PBE0 gives CaPbTi2O6 [Pmm2] (on the lattice of SrPbTi2O6) a computed direct gap E$_g$,dir of 5.051 eV.
HSE06@PBE gives Mg4SnSiO8 [P2/m] (at 12 GPa) a computed direct gap E$_g$,dir of 5.644 eV.
r2SCAN+D3(BJ) predicts that GaTe [R3m, no. 160] has a computed direct gap E$_g$,dir of 1.097 eV. As measured, GaTe (P63/mmc) has a smallest direct gap of 1.45 eV (film, optical transmission).
PBE0@PBE predicts that GeO$_8$Zr$_3$ [Immm, no. 71] (-1% uniaxial deformation along [010]) has a computed direct gap E$_g$,dir of 4.629 eV.
HSEsol predicts that h-NSc has a computed direct gap E$_g$,dir of 2.188 eV. Experiment gives NSc (rock-salt, Fm-3m) a smallest direct gap of 2.1 eV.
r2SCAN+rVV10 gives Ge$_2$Sb$_2$Se$_5$ [P$\bar{3}$m1, no. 164] a computed direct gap E$_g$,dir of 0.222 eV.
PBEsol gives Ca$_3$P$_2$ [P$\bar{3}$m1, no. 164] (+2% uniaxial deformation along [11$\bar{2}$0]) a computed direct gap E$_g$,dir of 1.381 eV.
PBE gives ordered AlAs$_{0.5}$Sb$_{0.5}$ [P3m1, no. 156] a computed direct gap E$_g$,dir of 0.282 eV.
GW (G₀W₀@LDA) predicts that AlP [F$\bar{4}$3m, no. 216] (with the lattice vectors of AlAs) has a computed direct gap E$_g$,dir of 2.983 eV. Experiment gives unstrained AlP (zincblende, F-43m) a smallest direct gap of 3.63 eV (4 K, optical).
PBE0@PBE predicts that Al$_3$Ga$_3$NP$_5$ [Cm, no. 8] has a computed direct gap E$_g$,dir of 1.406 eV.
HSE06@PBE gives antifluorite Na2S [Fm-3m] (-0.8% biaxial strain in the (001) plane) a computed direct gap E$_g$,dir of 3.421 eV.
HSE06@PBE predicts that O$_6$Si$_2$Sn [C2, no. 5] has a computed direct gap E$_g$,dir of 5.497 eV.
HSE06@PBE predicts that Al$_2$As$_3$In [Cm, no. 8] has a computed direct gap E$_g$,dir of 1.827 eV.
HSE06@PBE gives ordered SrZr$_{0.5}$Hf$_{0.5}$O$_3$ [P4/mmm, no. 123] (at 8 GPa) a computed direct gap E$_g$,dir of 5.713 eV.
HSE06 predicts that PbHgAsBr [R3m] has a computed direct gap E$_g$,dir of 1.729 eV.
GFN1-xTB (tight binding) predicts that α-N$_4$Si$_3$ (-2.4% uniaxial deformation along [11$\bar{2}$0]) has a computed direct gap E$_g$,dir of 4.856 eV. In experiments on unstrained N4Si3 (P31c), the optical gap is 5.6 eV (powder, diffuse reflectance edge).